Computed values

Calculations on trirutile MgTa2O6 with PBEsol yield a high-frequency relative permittivity of 5.14.
As measured, LaCuOSe (P4/nmm) has a band gap of 2.8 eV (powder, diffuse reflectance absorption edge). With PBE0, we obtain for tetragonal LaCuOSe in P4/nmm (r2SCAN-optimized structure) a calculated electronic band gap of 3.41 eV.